Computed values

A-La₂O₃ by GW (G₀W₀@r2SCAN) => calculated band-gap energy 5.68 eV [observed: band gap = 5.4 eV (single crystal, optical absorption edge)]
TaAl2 (P4/nmm) by PBEsol => calculated band-gap energy 0.00 eV